Calculated properties

compound & space group & measured & method & remark & result \\
\hline
YCuTe$_{2}$ & P2/m, monoclinic & - & r²SCAN & - & ΔH$_{f}$ -1.06 eV/atom \\
K2Cd2Ge2O7 & P-31m & - & PBE0 & - & ΔH$_{f}$ -1.60 eV/atom \\
ordered AgGaTe$_{0.5}$S$_{1.5}$ & C2, monoclinic & - & a photodiode's simulation (drift-diffusion, with HSE06's gap and carriers and r2SCAN+rVV10's spectrum) & - & η × f$_{3dB}$ 0.00 GHz \\
cubic Hf$_{3}$N$_{4}$ & I$\bar{4}$3d, cubic & density = 13.06 g/cm³ (cubic (c-Hf3N4)) & r2SCAN+rVV10 & - & density 13.15 g/cm³; energy relative to competing phases 63 meV atom⁻¹; cohesive energy E$_{c}$ 7.49 eV/atom \\
Zr$_{5}$Al$_{4}$ & P6$_{3}$/mcm, hexagonal & - & r2SCAN+rVV10 & - & mean atomic volume 19.7 Å^3/atom \\
MgNiF$_{6}$ & R$\bar{3}$, rhombohedral & - & r²SCAN & - & bulk elastic modulus 45 GPa \\
Ag$_{3}$Pb$_{2}$Cl$_{7}$ & Cmc2$_{1}$, orthorhombic & - & r²SCAN & - & electronic part of the relative permittivity at the r²SCAN level 4.47 \\
ThGeO$_{4}$ & I4$_{1}$/amd, tetragonal & - & HSE06 & with a line 93% as strong at 776 cm⁻¹ & wavenumber of the most intense Raman band calculated with HSE06 838 cm-1 \\
HfPd & Cmcm, orthorhombic & formation enthalpy = -134.8 kJ/mol (high-temperature mixing calorimetry at 1400 K) & r²SCAN & - & ΔH$_{f}$ -0.68 eV/atom \\
carlfriesite (CaTe$_{3}$O$_{8}$) & - & - & r²SCAN & - & r2SCAN Boltzmann-transport lattice thermal conductivity κ$_{l}$ along the best-conducting direction at 300 K 5.78 W/mK \\
monoclinic Y$_{2}$MoO$_{6}$ & - & - & r2SCAN+U & - & bulk elastic modulus 127 GPa \\
MgCrO$_{4}$ & Cmcm, orthorhombic & - & r2SCAN+U with the gap of HSE06, with independent particles & - & optical constant k of the film at 193 nm 0.87; real part of the film's complex refractive index at 193 nm 2.32 \\